First-principles data

- Mg$_2$Zn$_3$S$_4$Se [No. 160], uniaxial strain ∥ [11$\bar{2}$0]: +3%: PBE hole mass (harmonic mean over directions) 0.624 m_e, energy relative to the unstrained cell 3.905 meV/atom, uniaxial stress, positive in tension 1.944 GPa
- Zn$_3$SiGe$_2$N$_6$ [No. 12]: PBEsol volume 9.2 Å³/atom
- Na$_3$VO$_4$ (trisodium vanadate) [No. 121]: r²SCAN density 2.593 g/cm³, mean distance to the nearest neighbour 1.933 Å, lattice constant a 4.987 Å, lattice constant c 9.469 Å, mean distance from the Na site to its 4 nearest neighbours 2.292 Å; vs measured: Na3VO4 (cubic): density = 2.722 g/cm³
- IrGe [No. 62], (001) in-plane biaxial strain of +1%, no out-of-plane cell relaxation: WC density of states within about 0.2 eV of the Fermi level 0.541 states/eV per atom
- Ru$_2$FeNiSi$_8$ [No. 160]: PBE volume 14.1 Å³/atom
- GeCO$_4$ [No. 9]: LAK calculated smallest direct gap 5.323 eV
- In$_4$CN$_3$ [No. 221], in the unit cell of Hf$_4$CN$_3$: PBE density of states within about 0.2 eV of the Fermi level 0.287 states/eV per atom
- HfC (hafnium monocarbide) [No. 194]: PET-OMAD-S (machine-learned potential) volume 14.7 Å³/atom
- Cd$_2$TiSnO$_6$ [No. 146], -1% (0001) biaxial strain: LAK hole mass (harmonic mean over directions) 1.304 m_e
- CdSn$_3$O$_4$ [No. 8]: GW (G0W0 from PBE) calculated smallest direct gap 1.263 eV
- Sn$_5$Ge$_5$Si$_2$ [No. 8]: PBE+D3(BJ) (remark: doubtful: it includes the strain energy of another functional's geometry) energy of formation 0.09 eV/atom
- GaAlAsSb [No. 160], +1% (10$\bar{1}$0) biaxial strain: PBEsol lowest optical phonon at the zone centre (negative if imaginary) 54.25 cm⁻¹
- AuAg$_9$In$_2$ [No. 123]: MACE-MPA-0 (machine-learned potential) lowest optical phonon at the zone centre (negative if imaginary) 41.63 cm⁻¹
- GeTiSSe$_3$ [No. 156], at a pressure of 3 GPa: rev-vdW-DF2 volume 20.1 Å³/atom
- BiSb$_5$Se$_9$, isolated sheet, uniaxial ΔL/L$_0$ = +2.4% along the in-plane direction orthogonal to a shortest lattice vector: PBEsol calculated smallest direct gap 0.768 eV
- Cu3CoNi2P3 [Amm2], -1.5% biaxial strain in the (010) plane, other dimensions held: PBE (remark: doubtful) mean in-plane stress, positive in tension -5.933 GPa
- Ga$_4$PSb$_3$ [No. 115]: PBEsol density 5.341 g/cm³, mean distance to the nearest neighbour 2.554 Å, lattice constant a 4.208 Å, lattice constant c 11.85 Å, mean distance from the Ga site to its 4 nearest neighbours 2.576 Å
- NiAuSn$_8$ [No. 21], -1% (001) biaxial strain: PBE density of states within about 0.2 eV of the Fermi level 0.416 states/eV per atom, energy relative to the unstrained cell 1.789 meV/atom, mean in-plane stress, positive in tension -1.176 GPa
- cubic BTO: PBEsol lowest optical phonon at the zone centre (negative if imaginary) -195.2 cm⁻¹
- InS (indium monosulfide) [No. 160]: PBE+D3(BJ) volume 26.2 Å³/atom; vs measured: InS (Pnnm): volume = 23.29 Å³/atom (diffraction)
- B1 erbium arsenide: r²SCAN (remark: not the ground state) density of states within about 0.2 eV of the Fermi level 3.477 states/eV per atom, mean Fermi velocity 0.560 10⁵ m/s, spin polarisation near the Fermi level -96.12 %, largest spin moment on one atom 2.756 μB
- La4Bi3 [I-43d]: PBEsol energy of formation -0.96 eV/atom
- SnMgO$_2$ [No. 99], at a pressure of 4 GPa: rev-vdW-DF2 lattice constant a 3.854 Å, lattice constant c 15.85 Å, density 4.936 g/cm³, mean distance to the nearest neighbour 2.071 Å
- beta-silicon nitride, +2% (0001) biaxial strain: PET-OMat-S+D3(BJ) (machine-learned potential) volume 10.8 Å³/atom; vs measured: unstrained Si3N4 (P63/m): volume = 10.40 Å³/atom (295 K, diffraction)
- Hf$_6$CN$_5$ [No. 164], uniaxial strain ∥ [1$\bar{1}$00]: +0.5%: r²SCAN mean transverse strain -0.132 %
- CdGeN2 [P3m1], +1% biaxial strain in the (0001) plane: LDA volume 13.4 Å³/atom
- inverse perovskite Sr$_3$PbO: CHGNet 0.3.0 (machine-learned potential) volume 28.4 Å³/atom; vs measured: volume = 27.32 Å³/atom (diffraction)
- rock-salt silicon carbide, +3.6% strain along the [111] axis, no transverse cell relaxation: PBE mean distance to the nearest neighbour 2.053 Å, shortest distance from Si to its first shell of neighbours 2.053 Å, longest distance from Si to its first shell of neighbours 2.053 Å
- KLaSn2O6 [P4/mmm]: revTPSS calculated band gap 1.34 eV
- Zr$_2$GaBi [No. 38], +3% shear, axes [001] and [010]: PBEsol density of states within about 0.2 eV of the Fermi level 0.367 states/eV per atom, mean Fermi velocity 3.618 10⁵ m/s, energy relative to the unstrained cell 1.816 meV/atom, shear stress 0.915 GPa
- Ni2TeSe2O8 [C2/c]: PBE+U volume 14.7 Å³/atom
- CsAgO [No. 139], relaxed from I4/m: PBEsol energy of formation -0.82 eV/atom